In3Al5O12 (Ia-3d); HSE06 (on a learned potential's structures, which DFT didn't relax again where its forces were small, with any size correction from that potential's own relaxations, and in HSE06's lattice) (remark: here with no correction for the supercell's size); HSE06 migration energy for three-dimensional vacancy-mediated O diffusion 0.95 eV
FeVSbO6 (P42nm); r2SCAN+U+rVV10; net spin moment 0.00 μB/atom
Mg3ZnTe4 (P-43m), (100) surface; r2SCAN+rVV10; surface energy σ 0.62 J m⁻²
LaYO2(O2) (Cm), nitrogen-for-oxygen substitution (NO); r2SCAN, against HSE06's band edges; position of the defect's donor level below E_CBM 3.58 eV; acceptor CTL w.r.t. VBM 2.77 eV
α-AgSbS2 (C2/c), (110) surface; r2SCAN+rVV10; surface energy σ 0.47 J m⁻²
KGaGeS4 (P21); G₀W₀@r2SCAN (with r2SCAN's spin-orbit coupling added); calculated smallest direct gap from G0W0 with spin-orbit coupling 4.54 eV; calculated energy difference between the lowest direct and fundamental quasiparticle gaps (G₀W₀ including spin–orbit coupling) 0.00 eV
DyCoSi2 (Cmcm); r²SCAN; V/N 16.0 Å³ per atom; vs experimental value: volume 15.94 Å³/atom (diffraction)
Sr7Ti6Ir2MoO24 (P1); r²SCAN (remark: the magnetic order is undecided); net spin moment 0.05 μB/atom
AgZn2GaS4 (I-42m); r²SCAN; ionisation energy of a hydrogen-like donor 35.5 meV; donor Bohr radius 22.9 angstrom; static permittivity ε_s in the screened Coulomb potential of a point charge 8.8
orthorhombic lutetium molybdate, chromium-for-lutetium substitution (CrLu); r2SCAN, against HSE06's band edges; position of the defect's donor level below E_CBM 3.73 eV; acceptor CTL w.r.t. VBM 5.04 eV; depth ΔE of the deepest defect level from the closer of E_c and E_v 1.75 eV
FeCo6Ge (P-6m2), (11-20) surface; r²SCAN (remark: perhaps lowered by a distortion); surface energy σ 1.77 J m⁻²
lanthanum borogermanate (LaGeBO5) (P31), (11-20) surface plane; r2SCAN+rVV10; surface energy σ 1.00 J m⁻²
CrSbF10 (P21/c); r2SCAN+U; shear modulus 7 GPa; tensile modulus 16 GPa
M'-type lutetium tantalate, magnesium-for-lutetium substitution (MgLu); the study of a defect (r2SCAN, against HSE06's band edges); defect formation enthalpy at mid-gap E_F under the growth conditions most favourable to the defect 0.28 eV
FeCo4Al (P4/nmm), elements: metals; r²SCAN; E_form of the lowest-energy stoichiometric antisite pair -0.01 eV
cubic cadmium(II) sulfide (F-43m); evGW0 from r2SCAN; smallest direct gap from eigenvalue self-consistent GW0 2.47 eV; vs experimental value: band gap 2.5 eV (cubic, 298 K)
MgAg2Cd2 (C2/m), (31-1) surface plane; r²SCAN (remark: perhaps lowered by a distortion); surface energy σ 0.75 J m⁻²
Cs8Sm7YGe8Se32 (P1); HSEsol (remark: 4f levels left out); calculated E_gap 2.55 eV
Rh2CrIn (Fm-3m); r²SCAN; calculated density 10.18 g cm⁻³; decomposition energy ΔE_d (compound minus competing phases) 17 meV atom⁻¹; cohesive energy (E_coh) 4.51 eV/atom; total density of states (TDOS) at E_F 1.08 per eV per atom
Ba7Sn(BO3)6 (R-3); HSE; calculated lowest direct bandgap 5.50 eV; calculated E_g (with SOC) 5.43 eV
γ-indium monoselenide (R3m); rev-vdW-DF2; V/N 29.8 Å³ per atom
Re2Co21B6 (Fm-3m); r²SCAN; net spin moment 0.82 μB/atom
Y5Zr3N8 (R-3m); r²SCAN; ΔH_f -1.97 eV/atom
Hf2Al (I4/mcm), (211) surface plane; r²SCAN; surface energy σ 1.94 J m⁻²
Hf5Hg3 (P4/mmm); r²SCAN; V/N 21.3 Å³ per atom
W15RhB16 (C2), (51-1) surface plane; r²SCAN; surface energy σ 2.31 J m⁻²
Na2CuAl7 (P4mm); r2SCAN+rVV10; compression modulus 60 GPa
Co4Ga13 (C2/m), (110) surface plane, without spin polarization; r²SCAN; workfunction 4.42 eV
ScHf5N6 (C2/m); r²SCAN; calculated density 12.28 g cm⁻³; decomposition energy ΔE_d (compound minus competing phases) 13 meV atom⁻¹; cohesive energy (E_coh) 7.40 eV/atom; total density of states (TDOS) at E_F 0.28 per eV per atom
Hf4SnN3 (P63/mmc), (10-10) surface plane; r²SCAN; workfunction 3.02 eV
γ-C2S (Pnma); r2SCAN (on a learned potential's structures, which DFT didn't relax again where its forces were small, with any size correction from that potential's own relaxations); lowest energy barrier for long-range migration of interstitial Cu 0.315 eV
HfTi2P (Cmcm), (130) surface plane; r²SCAN; non-dissociative NH3 adsorption energy with the r2SCAN functional -1.22 eV